First-principles data

rhombohedral Ag3AuO2 in R-3m / DFT-r2SCAN / pressure coefficient of the band gap dE_g/dP 8.3 meV/GPa / calculated band-gap deformation potential dE_g/d ln V -0.60 eV / calculated volume deformation potential of the minimum direct band gap -0.99 eV / K 72.5 GPa
Na2Ba6Ru2V2O17 in P63/mmc / DFT-r2SCAN / pressure coefficient of the band gap dE_g/dP -11.8 meV/GPa / calculated band-gap deformation potential dE_g/d ln V 0.93 eV / calculated volume deformation potential of the minimum direct band gap 0.83 eV / logarithmic derivative of the magnetic moment with respect to volume 0.37 / K 79.3 GPa
MoSi2-type OsAl2 / DFT-r2SCAN / pressure coefficient of the band gap dE_g/dP 1.8 meV/GPa / calculated band-gap deformation potential dE_g/d ln V -0.37 eV / calculated volume deformation potential of the minimum direct band gap -2.13 eV / K 206 GPa
trigonal NiTiAsO6 in P-31c / r2SCAN+U / pressure coefficient of the band gap dE_g/dP -14.1 meV/GPa / calculated band-gap deformation potential dE_g/d ln V 2.18 eV / calculated volume deformation potential of the minimum direct band gap 2.44 eV / logarithmic derivative of the magnetic moment with respect to volume 0.28 / K 154 GPa
triclinic MgFe2(PO4)2(OH)2·8H2O in P-1 / r2SCAN+U / pressure coefficient of the band gap dE_g/dP 8.9 meV/GPa / calculated band-gap deformation potential dE_g/d ln V -0.47 eV / calculated volume deformation potential of the minimum direct band gap -0.47 eV / logarithmic derivative of the magnetic moment with respect to volume 0.04 / K 52.7 GPa
CoRhF6 in P-1 / r2SCAN+U / pressure coefficient of the band gap dE_g/dP -23.4 meV/GPa / calculated band-gap deformation potential dE_g/d ln V 0.84 eV / calculated volume deformation potential of the minimum direct band gap 1.12 eV / logarithmic derivative of the magnetic moment with respect to volume 0.09 / K 35.8 GPa
rhombohedral Sr3Sc(BO3)3 in R-3 / DFT-r2SCAN / pressure coefficient of the band gap dE_g/dP 29.9 meV/GPa / calculated band-gap deformation potential dE_g/d ln V -2.60 eV / calculated volume deformation potential of the minimum direct band gap -2.44 eV / K 87.0 GPa
tetragonal Sm2Ti2O5S2 in I4/mmm / DFT-r2SCAN (remark: 4f levels left out) / pressure coefficient of the band gap dE_g/dP 2.6 meV/GPa / calculated band-gap deformation potential dE_g/d ln V -0.35 eV / calculated volume deformation potential of the minimum direct band gap -0.35 eV / K 138 GPa
BaTmFe4O7 in P21 / r2SCAN+U (remark: 4f levels left out; 4f moments left out) / pressure coefficient of the band gap dE_g/dP -15.5 meV/GPa / calculated band-gap deformation potential dE_g/d ln V 1.85 eV / calculated volume deformation potential of the minimum direct band gap 1.25 eV / logarithmic derivative of the magnetic moment with respect to volume 0.11 / K 119 GPa
rhombohedral KClF6 in R-3 / DFT-r2SCAN / pressure coefficient of the band gap dE_g/dP -4.6 meV/GPa / calculated band-gap deformation potential dE_g/d ln V 0.09 eV / calculated volume deformation potential of the minimum direct band gap -0.08 eV / K 19.9 GPa
Li2O2 in Immm / DFT-r2SCAN / pressure coefficient of the band gap dE_g/dP -0.1 meV/GPa / calculated band-gap deformation potential dE_g/d ln V 0.01 eV / calculated volume deformation potential of the minimum direct band gap -0.88 eV / K 75.5 GPa; vs observed: Li2O2 (P63/mmc): bulk modulus 94.77 GPa (powder, synchrotron XRD in a diamond anvil cell to 57 GPa)
monoclinic Cu2CdGeTe2Se2 in C2 / r2SCAN+rVV10 / pressure coefficient of the band gap dE_g/dP 48.4 meV/GPa / calculated band-gap deformation potential dE_g/d ln V -2.92 eV / calculated volume deformation potential of the minimum direct band gap -2.92 eV / K 60.2 GPa
trigonal CaRhIrO6 in P-31c / DFT-r2SCAN / pressure coefficient of the band gap dE_g/dP -13.2 meV/GPa / calculated band-gap deformation potential dE_g/d ln V 1.28 eV / calculated volume deformation potential of the minimum direct band gap 0.75 eV / logarithmic derivative of the magnetic moment with respect to volume 0.37 / K 97.4 GPa
orthorhombic YCuSnSe3 in Cmcm / DFT-r2SCAN / pressure coefficient of the band gap dE_g/dP -23.7 meV/GPa / calculated band-gap deformation potential dE_g/d ln V 1.24 eV / K 52.1 GPa
B4 magnesium selenide / r2SCAN+rVV10 / pressure coefficient of the band gap dE_g/dP 91.4 meV/GPa / calculated band-gap deformation potential dE_g/d ln V -4.65 eV / calculated volume deformation potential of the minimum direct band gap -4.65 eV / K 50.9 GPa; vs observed: MgSe (Fm-3m): bulk modulus 62.8 GPa (powder, energy-dispersive X-ray diffraction under pressure)
C36H34CoN2O6 in P-1 / r2SCAN+rVV10 / pressure coefficient of the band gap dE_g/dP -18.1 meV/GPa / calculated band-gap deformation potential dE_g/d ln V 0.23 eV / calculated volume deformation potential of the minimum direct band gap 0.12 eV / K 12.7 GPa
cubic TiRuRhAl in F-43m / DFT-r2SCAN / pressure coefficient of the band gap dE_g/dP 2.9 meV/GPa / calculated band-gap deformation potential dE_g/d ln V -0.65 eV / calculated volume deformation potential of the minimum direct band gap -0.85 eV / K 226 GPa
hexagonal lithium antimonide in P63/mmc / DFT-r2SCAN / pressure coefficient of the band gap dE_g/dP -54.4 meV/GPa / calculated band-gap deformation potential dE_g/d ln V 1.60 eV / K 29.5 GPa
rhombohedral barium cobalt vanadate in R-3 / r2SCAN+U / pressure coefficient of the band gap dE_g/dP -9.7 meV/GPa / calculated band-gap deformation potential dE_g/d ln V 0.63 eV / calculated volume deformation potential of the minimum direct band gap 0.56 eV / logarithmic derivative of the magnetic moment with respect to volume 0.04 / K 65.4 GPa
tetragonal C2H12N6O8S2Zn in I-42d / r2SCAN+rVV10 / pressure coefficient of the band gap dE_g/dP 22.0 meV/GPa / calculated band-gap deformation potential dE_g/d ln V -0.60 eV / calculated volume deformation potential of the minimum direct band gap -0.58 eV / K 27.4 GPa
triclinic BaMnP2O7 in P-1 / r2SCAN+U / pressure coefficient of the band gap dE_g/dP 37.7 meV/GPa / calculated band-gap deformation potential dE_g/d ln V -1.98 eV / calculated volume deformation potential of the minimum direct band gap -2.22 eV / logarithmic derivative of the magnetic moment with respect to volume 0.01 / K 52.5 GPa
monoclinic La6Ti2O5S8 in P21/m / DFT-r2SCAN / pressure coefficient of the band gap dE_g/dP -10.5 meV/GPa / calculated band-gap deformation potential dE_g/d ln V 0.88 eV / calculated volume deformation potential of the minimum direct band gap 0.88 eV / K 83.8 GPa
orthorhombic Al2SeO6 in Pnnm / DFT-r2SCAN / pressure coefficient of the band gap dE_g/dP 39.6 meV/GPa / calculated band-gap deformation potential dE_g/d ln V -6.67 eV / calculated volume deformation potential of the minimum direct band gap -6.67 eV / K 168 GPa
K2AgCuF6 in Fm-3m / DFT-r2SCAN / pressure coefficient of the band gap dE_g/dP -25.8 meV/GPa / calculated band-gap deformation potential dE_g/d ln V 1.71 eV / calculated volume deformation potential of the minimum direct band gap 1.63 eV / logarithmic derivative of the magnetic moment with respect to volume 0.71 / K 66.5 GPa
triclinic RbTaSiS5 in P-1 / r2SCAN+rVV10 / pressure coefficient of the band gap dE_g/dP -135 meV/GPa / calculated band-gap deformation potential dE_g/d ln V 2.87 eV / calculated volume deformation potential of the minimum direct band gap 2.87 eV / K 21.3 GPa
orthorhombic lead(IV) sulfide in Pnnm / r2SCAN+rVV10 / pressure coefficient of the band gap dE_g/dP -176 meV/GPa / calculated band-gap deformation potential dE_g/d ln V 6.90 eV / calculated volume deformation potential of the minimum direct band gap 3.18 eV / K 39.2 GPa
tetragonal CuSb2Xe4F20 in I-4 / r2SCAN+rVV10 / pressure coefficient of the band gap dE_g/dP -21.0 meV/GPa / calculated band-gap deformation potential dE_g/d ln V 0.34 eV / calculated volume deformation potential of the minimum direct band gap 0.36 eV / K 16.3 GPa
CoCr(PO4)2 in P21/m / r2SCAN+U / pressure coefficient of the band gap dE_g/dP -3.3 meV/GPa / calculated band-gap deformation potential dE_g/d ln V 0.25 eV / calculated volume deformation potential of the minimum direct band gap 0.37 eV / logarithmic derivative of the magnetic moment with respect to volume 0.05 / K 75.9 GPa
orthorhombic C12H8Cl2N4Ni in Fdd2 / r2SCAN+rVV10 / pressure coefficient of the band gap dE_g/dP -123 meV/GPa / calculated band-gap deformation potential dE_g/d ln V 2.04 eV / calculated volume deformation potential of the minimum direct band gap 1.39 eV / logarithmic derivative of the magnetic moment with respect to volume 0.00 / K 16.6 GPa
monoclinic Ag5AuF4 in Cm / DFT-r2SCAN / pressure coefficient of the band gap dE_g/dP -43.9 meV/GPa / calculated band-gap deformation potential dE_g/d ln V 3.18 eV / calculated volume deformation potential of the minimum direct band gap 3.13 eV / K 72.3 GPa
orthorhombic OsGa2 in Fddd / DFT-r2SCAN / pressure coefficient of the band gap dE_g/dP 3.6 meV/GPa / calculated band-gap deformation potential dE_g/d ln V -0.70 eV / calculated volume deformation potential of the minimum direct band gap -0.82 eV / K 197 GPa
EuGeF6 in Fm-3m / DFT-r2SCAN / pressure coefficient of the band gap dE_g/dP -50.8 meV/GPa / calculated band-gap deformation potential dE_g/d ln V 2.91 eV / calculated volume deformation potential of the minimum direct band gap 2.90 eV / logarithmic derivative of the magnetic moment with respect to volume 0.00 / K 57.3 GPa